Simulation summary

Within r2SCAN, MnRh2Sb [I4/mmm] is found to have a B_0 of 183 GPa.

InNi2Nd2 [P4/mbm] was studied in r2SCAN, where its B_0 equals 77 GPa.

Within the study of a defect (r2SCAN, against HSE06's band edges), Mn replacing Ge (Mn(Ge)) in beta-cristobalite-type germanium dioxide [I-42d] is found to have a ΔE_f of the defect at midgap under optimal growth conditions for its formation of 2.15 eV.

the VScGe (001) surface [P4/nmm] was studied in r2SCAN, where its workfunction equals 2.63 eV.

Within r2SCAN, Mn3Ge5 [P-4n2] is found to have a maximum local magnetic moment of 2.94 Bohr magnetons, a magnetization of 0.00 T, a modulus of the electron spin polarization P(E_F) of 3 % and an energy of the lowest non-ferromagnetic order relative to the ferromagnetic state of -123 meV per magnetic atom.

Within the study of a defect (r2SCAN, against HSE06's band edges), a Li interstitial defect (Li(i)) in lutetium oxyfluoride (LuOF) [R-3m] is found to have a ΔE_f of the defect at midgap under optimal growth conditions for its formation of -0.10 eV and an E_f(Li_i) at E_F = E_VBM + E_g/2 with μ_Li at its elemental value of -0.48 eV.

Within r2SCAN, Sr4Ba3Ge13 [P21/m] is found to have a volume of 27.1 A^3/atom.

IrIn15O24 [C2] was studied in HSE06, where its computed electronic band gap equals 0.68 eV.

The (100) surface plane of nickel monophosphide (NiP) [Cmc21] was studied in RPBE, where its O adsorption energy (RPBE) equals 0.44 eV, its S adsorption energy (RPBE) equals 0.15 eV and its RPBE adsorption energy of O relative to that of S equals 0.29 eV.

The (0001) surface of KHf2Ta6C4Se8 [P-3m1] (slab: large) was studied in BEEF-vdW, on RPBE's structures, where its E_ads(O) from BEEF-vdW equals 2.11 eV.

PtRhSb2 [Pnnm] was studied in r2SCAN, where its heat of formation equals -0.47 eV per atom.

Within r2SCAN+rVV10, InBiBa2S5 [Pnma] is found to have a volume of 28.1 A^3/atom. Experimentally, InBiBa2S5 (Cmc21) has a volume of 27.36 Å³/atom (293 K, diffraction).

WLiP [Pmmn] was studied in r2SCAN, where its volumetric mass density equals 7.79 g cm⁻³, its cohesive energy equals 4.76 eV per atom and its DOS at the Fermi level equals 0.177 per eV per atom.

Within r2SCAN, the (10-14) surface of LaMg2Ni9 [R-3m] is found to have a workfunction of 3.90 eV.

Be3ZnMgSe3S2 [Cmc21] was studied in r2SCAN+rVV10, where its shear elastic modulus equals 39 GPa and its Young's modulus of elasticity equals 99 GPa.

Sc2Te2Se [R-3m] was studied in a fit to the RPA's screening (on r2SCAN's bands), where its inverse screening radius equals 1.22 Å⁻¹.

Zn7GeRuMo15O56 [P1] was studied in r2SCAN, where its heat of formation equals -1.90 eV per atom.

WBe3N4 [P63mc] was studied in r2SCAN+rVV10, where its net spin moment equals 0.00 μB per atom.

gallium oxide (Ga2O3) [P-3m1] was studied in HSE06, where its computed electronic band gap equals 1.94 eV. Measurements on Ga2O3 (C2/m) find a band gap of 4.9 eV (bulk).

Within r2SCAN+rVV10, the (0001) surface plane of cadmium indium selenide (CdIn2Se4) [R-3m] is found to have an E_surf of 0.13 J/m².

Within r2SCAN, the AlRe4WTa2 (100) surface [I4/mmm] is found to have an E_surf of 3.16 J/m².

FrRbS [R-3m] was studied in rev-vdW-DF2, where its volume equals 42.6 A^3/atom.

Na2Si4O9 [P-421m] was studied in r2SCAN+rVV10, where its volumetric mass density equals 2.43 g cm⁻³, its E_hull (compound itself excluded from the hull) equals 83 meV per atom and its cohesive energy equals 5.94 eV per atom. As measured, Na2Si4O9 (ertixiite, cubic) has a density of 2.34 g/cm³ (calculated from X-ray cell).

SnPO4F [C2/c] was studied in r2SCAN, where its volumetric mass density equals 4.21 g cm⁻³, its E_hull (compound itself excluded from the hull) equals -6 meV per atom and its cohesive energy equals 4.99 eV per atom.